{"formula": "FeRh4AuGa2", "sg": "P4/mmm, tetragonal", "xc": "r2SCAN", "atomic volume [Å³/atom]": 14.1}
{"formula": "NbPtSe3Te", "sg": "Cm, monoclinic", "xc": "rev-vdW-DF2", "electronic density of states near the Fermi level (within about 0.2 eV) [states/eV per atom]": 0.576}
{"formula": "ordered Ga0.5Al0.5P0.5Sb0.5", "sg": "P3m1, trigonal", "case": "+1.12% shear strain between [0001] and [11-20]", "xc": "PBEsol", "remark": "without LO-TO splitting", "ω_max(Γ) [cm⁻¹]": 416}
{"formula": "C2H5N3O3", "sg": "Cc, monoclinic", "case": "at 4 GPa", "xc": "vdW-DF3-opt1", "remark": "doubtful", "CBM effective mass [m_e]": 2.24}
{"formula": "Mo2Ni3Au3", "sg": "Pmmn, orthorhombic", "xc": "r2SCAN", "atomic volume [Å³/atom]": 14.3}
{"formula": "C16F8I2", "sg": "P21/c, monoclinic", "xc": "rVV10", "remark": "doubtful", "CBM effective mass [m_e]": 2.59}
{"formula": "SrAu2B2", "sg": "Fddd, orthorhombic", "xc": "PET-OMat-S (machine-learned potential)", "remark": "doubtful: it relaxed to a cell whose proportions differ from the given one's by over 8%", "lowest zone-center optical phonon frequency (negative if imaginary) [cm⁻¹]": -102.4}
{"formula": "La2PdAs2", "sg": "P63/mmc, hexagonal", "case": "at 1.5 GPa", "xc": "r2SCAN", "atomic volume [Å³/atom]": 25.0}
{"formula": "silver indium selenide", "sg": "P42/m, tetragonal", "xc": "PBEsol", "remark": "doubtful: it relaxed to a cell whose proportions differ from the given one's by over 8%", "atomic volume [Å³/atom]": 31.9, "measured": "AgInSe2 (I-42d): volume = 27.00 Å³/atom (diffraction)"}
{"formula": "CaSc2O4", "sg": "Fd-3m", "xc": "HSE06", "theoretical direct gap E_g,dir [eV]": 5.810, "Voigt–Reuss–Hill shear modulus [GPa]": 55.58, "Young's modulus (Voigt–Reuss–Hill average) [GPa]": 147.9, "elastic constant C11 [GPa]": 188.1, "elastic constant C12 [GPa]": 124.3, "elastic constant C44 [GPa]": 80.62}
{"formula": "B1 cadmium oxide", "case": "+1% biaxial strain in the (110) plane", "xc": "r2SCAN", "atomic volume [Å³/atom]": 13.2, "measured": "unstrained CdO (Fm-3m): volume = 12.94 Å³/atom (diffraction)"}
{"formula": "Cr2PtPdNi2", "sg": "P4/mmm, tetragonal", "xc": "r2SCAN", "remark": "not the ground state; doubtful", "elastic constant C33 [GPa]": 318.4, "elastic constant C44 [GPa]": 135.9, "Poisson's ratio (Voigt–Reuss–Hill average)": 0.318, "longitudinal sound speed in the polycrystalline material [km s⁻¹]": 5.731, "v_t (polycrystal) [km s⁻¹]": 2.959, "θ_D from the mean sound velocity [K]": 427.0}
{"formula": "Sr3Mg2Ag2As4", "sg": "P-3m1", "xc": "r2SCAN+rVV10", "remark": "doubtful", "CBM effective mass [m_e]": 0.06}
{"formula": "TiSn3S8", "sg": "P3m1", "case": "-1% uniaxial strain along [1-100]", "xc": "PBE0-1/3", "theoretical energy gap [eV]": 2.65}
{"formula": "beta-tridymite SiO2", "sg": "P63/mmc", "case": "+3.6% shear strain between [1-100] and [0001]", "xc": "LMBJ", "CBM effective mass [m_e]": 0.59, "measured": "SiO2 (amorphous): electron mass = 0.5 m_e (film, tunnelling effective mass, thermally grown thin oxide, Fowler-Nordheim tunnelling)"}
{"formula": "Pt5Au", "sg": "Cmmm", "xc": "LDA", "R(589 nm) [%]": 75.39, "index of refraction n for 589 nm light": 1.939, "imaginary refractive index (589 nm)": 4.783, "index of refraction n for 193 nm light": 1.783, "imaginary refractive index (193 nm)": 1.280}
{"formula": "Ni5Cu4Ge2Sb", "sg": "P3m1, trigonal", "xc": "PET-OMat-S (machine-learned potential)", "atomic volume [Å³/atom]": 12.6}
{"formula": "YPtMn", "sg": "Pmma, orthorhombic", "case": "on the lattice of YNiMn", "xc": "PBEsol+DMFT", "largest local d moment surviving at long times in the paramagnet [μ_B]": 0.406, "max. instantaneous d moment [μ_B]": 1.953, "quasiparticle mass renormalisation": 1.380}
{"formula": "ordered Sc0.4Al0.4Ga0.2N", "sg": "R-3m, rhombohedral", "xc": "r2SCAN", "theoretical energy gap [eV]": 1.61}
{"formula": "ordered GeSe0.5Te0.5", "sg": "Cm, monoclinic", "xc": "rev-vdW-DF2", "lowest zone-center optical phonon frequency (negative if imaginary) [cm⁻¹]": 55.26, "absorption edge at α = 10 μm⁻¹ [eV]": 1.054, "R(589 nm) [%]": 58.23, "index of refraction n for 589 nm light": 5.085, "imaginary refractive index (589 nm)": 3.416, "index of refraction n for 193 nm light": 0.881}
{"formula": "FeCo4Cu3", "sg": "Pmmm", "case": "+2% biaxial strain in the (100) plane", "xc": "EAM (force field)", "atomic volume [Å³/atom]": 11.6}
{"formula": "cubic sodium niobate", "case": "at 8 GPa", "xc": "WC", "lowest zone-center optical phonon frequency (negative if imaginary) [cm⁻¹]": -147.5}
{"formula": "AgGe2Te3", "sg": "C2/c", "xc": "r2SCAN", "atomic volume [Å³/atom]": 25.6}
{"formula": "bismuth oxyfluoride", "sg": "R-3m, rhombohedral", "case": "+1.5% shear strain between [1-100] and [0001]", "xc": "r2SCAN+D3(BJ)", "remark": "doubtful", "hole effective mass (harmonic mean over directions) [m_e]": 1.659}